Calculated properties

PbHgSSe (P4/mmm) by PBEsol (remark: without LO-TO splitting) => highest zone-center phonon frequency 169 cm-1
ScNaF₄ (R3̄m, rhombohedral) by SevenNet-0 (machine-learned potential) (remark: without LO-TO splitting) => highest zone-center phonon frequency 455 cm-1
ordered Ta₀.₅Nb₀.₅Mo (C2/m, monoclinic) by PET-OMat-S (machine-learned potential) (remark: without LO-TO splitting) => highest zone-center phonon frequency 236 cm-1
ordered CdS₀.₅Se₀.₅, two-dimensional structure by PBE (remark: without LO-TO splitting) => highest zone-center phonon frequency 223 cm-1
NiSi2 (Fm-3m), +2.4% biaxial strain in the (001) plane, other dimensions held by LDA (remark: without LO-TO splitting) => highest zone-center phonon frequency 320 cm-1
rock-salt NaBr, +1.2% biaxial strain in the (001) plane by PBE+D3(BJ) (remark: without LO-TO splitting) => highest zone-center phonon frequency 153 cm-1; vs lab value: NaBr (Fm-3m): highest zone-centre phonon 135 cm⁻¹ (film, far-infrared transmission)
cubic perovskite SrNbO₃ (Pm3̄m, cubic) by PBEsol (remark: without LO-TO splitting) => highest zone-center phonon frequency 619 cm-1
cubic BaTiO₃ (Pm3̄m, cubic), +2.25% shear strain between [110] and [001] by rigid-ion Morse (force field) (remark: without LO-TO splitting) => highest zone-center phonon frequency 655 cm-1; vs lab value: unstrained BaTiO3 (P4mm): highest zone-centre phonon 515 cm⁻¹ (single crystal, Raman)
Ti₂Zr₂MoC₅ (R3m, rhombohedral) by MACE-MPA-0 (machine-learned potential) (remark: without LO-TO splitting) => highest zone-center phonon frequency 649 cm-1
Zn₃SeTe₂ (P3m1, trigonal) by PBEsol (remark: without LO-TO splitting) => highest zone-center phonon frequency 228 cm-1
Ta2TiNbV2C4 (Pm) by MACE-MPA-0 (machine-learned potential) (remark: without LO-TO splitting) => highest zone-center phonon frequency 673 cm-1
ordered Sn₀.₅Ge₀.₅ (F4̄3m, cubic), at 1.5 GPa by PBEsol (remark: without LO-TO splitting) => highest zone-center phonon frequency 236 cm-1
ordered RuSi₀.₂₅Ge₀.₇₅ (R3, rhombohedral) by SevenNet-l3i5 (machine-learned potential) (remark: without LO-TO splitting) => highest zone-center phonon frequency 397 cm-1
ZrO₂ (Fm3̄m, cubic), on the lattice of CeO2 by MACE-MPA-0 (machine-learned potential) (remark: without LO-TO splitting) => highest zone-center phonon frequency 430 cm-1; vs lab value: unstrained ZrO2 (monoclinic, P21/c): highest zone-centre phonon 753 cm⁻¹ (powder, Raman spectroscopy)
Sr2TiNbS6 (P4/mmm) by PW91 (remark: without LO-TO splitting) => highest zone-center phonon frequency 402 cm-1
rock-salt SrTe by PBEsol (remark: without LO-TO splitting) => highest zone-center phonon frequency 120 cm-1